Simulation summary

Calculations on K2HgO2 (#139) ((110)-plane biaxial strain: -3%) with CHGNet 0.3.0 (machine-learned potential) yield a V/N of 22 A^3/atom. In the lab, unstrained K2HgO2 (I4/mmm) shows a volume of 21.47 Å³/atom (diffraction). Calculations on ordered GaP0.375As0.625 (#3) ([100] axis strained uniaxially by -0.75%) with GFN1-xTB (tight binding) yield a V/N of 23 A^3/atom. Calculations on Ti4Hf4CN7 (#38) with DFT (PBEsol) yield a V/N of 11 A^3/atom. With PET-OMat-S+D3(BJ) (machine-learned potential), we obtain for Sc3InAl3N7 (#107) a V/N of 10 A^3/atom. Calculations on YSc4Al2N7 (#107) ((100)-plane biaxial strain: -2.4%) with SevenNet-l3i5 (machine-learned potential) yield a V/N of 11 A^3/atom. With WC, we obtain for NiCu (Pm-3m) a V/N of 11 A^3/atom. With EAM (force field), we obtain for Ti2MoCu3 (P3m1) (remark: doubtful: it relaxed to a cell whose proportions differ from the given one's by over 8%) a V/N of 15 A^3/atom. Calculations on NbTaCSi (Pmm2) with r2SCAN meta-GGA yield a V/N of 15 A^3/atom. With SCAN, we obtain for matlockite (PbFCl) (P4/nmm) (at 4 GPa) a V/N of 19 A^3/atom. In experiments on PbFCl (P4/nmm) at ambient pressure, the volume is 20.32 Å³/atom (diffraction). Calculations on lutetium tantalate (#115) with LAK yield a V/N of 11 A^3/atom. As measured, LuTaO4 (P2/c) has a volume of 11.92 Å³/atom (diffraction). Calculations on ordered Hf0.8Zr0.2C (#139) ((001)-plane biaxial strain: +1.5%) with r2SCAN meta-GGA yield a V/N of 13 A^3/atom. Calculations on Cu2GaAlO4 (#10) with DFT (PBEsol) yield a V/N of 10 A^3/atom. Calculations on A-type yttria with revPBE yield a V/N of 14 A^3/atom. Experimentally, Y2O3 (Ia-3) has a volume of 15.07 Å³/atom (298 K, diffraction). With PET-OMat-S (machine-learned potential), we obtain for BiSbO2Te2 (#65) (external pressure of 6 GPa) a V/N of 22 A^3/atom. With rigid-ion Morse (force field), we obtain for Mg2TiSiO6 (#146) ((10-10)-plane biaxial strain: +1.6%) a V/N of 10 A^3/atom. With PET-OMAD-S (machine-learned potential), we obtain for Cu2GaBSi2 (#187) a V/N of 14 A^3/atom. With PBE+D3, we obtain for BiSb3S6 (#8) a V/N of 25 A^3/atom. Calculations on D022 MoAl3 with EAM (force field) (remark: doubtful: it relaxed to a cell whose proportions differ from the given one's by over 8%) yield a V/N of 17 A^3/atom. Experiment gives MoAl3 (Cm) a volume of 15.11 Å³/atom (diffraction). Calculations on Cu6AlSi (Pmm2) with DFT (PBEsol) yield a V/N of 12 A^3/atom. Calculations on Ag5NiSn2 (#25) ([100] axis strained uniaxially by -1%) with PET-OMat-S (machine-learned potential) yield a V/N of 18 A^3/atom. Calculations on ordered Ge0.8Si0.2 (#12) ((100)-plane biaxial strain: -1.6%) with Tersoff (force field) yield a V/N of 22 A^3/atom. Calculations on WMoS3Se (#8) ((100)-plane biaxial strain: -0.75%) with GFN1-xTB (tight binding) (remark: doubtful: it relaxed to a cell whose proportions differ from the given one's by over 8%) yield a V/N of 17 A^3/atom. With rev-vdW-DF2, we obtain for MoSeTe (#186) a V/N of 23 A^3/atom. Calculations on α-quartz silica (#154) ([0001] axis strained uniaxially by +2%) with PET-MAD-S 1.6 (machine-learned potential) yield a V/N of 13 A^3/atom. Measurements on unstrained SiO2 (P3121) find a volume of 12.56 Å³/atom (diffraction). With PET-OMAD-S (machine-learned potential), we obtain for ordered Si0.5Ge0.5 (#8) a V/N of 21 A^3/atom. Calculations on BAlNP (#160) with SevenNet-l3i5 (machine-learned potential) yield a V/N of 11 A^3/atom. Calculations on ordered Sn0.2Ge0.2Si0.6 (#160) with MACE-MPA-0 (machine-learned potential) yield a V/N of 24 A^3/atom. With DFT (PBEsol), we obtain for BIBO (bismuth triborate) ([001] axis strained uniaxially by -0.8%) a V/N of 11 A^3/atom. Measurements on unstrained BiB3O6 (C2) find a volume of 11.13 Å³/atom (diffraction). Calculations on hexagonal cadmium telluride with RPBE+D3 yield a V/N of 36 A^3/atom. Experimentally, CdTe (F-43m) has a volume of 34.01 Å³/atom (diffraction). With DFT (PBE), we obtain for scandium aluminate (#161) a V/N of 10 A^3/atom. When ScAlO3 (Pnma) is measured, the volume is 9.30 Å³/atom (293 K, diffraction). Calculations on ScB7P8 (#25) with rev-vdW-DF2 yield a V/N of 15 A^3/atom. Calculations on MgS2 (#166) with PET-MAD-S 1.6 (machine-learned potential) yield a V/N of 20 A^3/atom.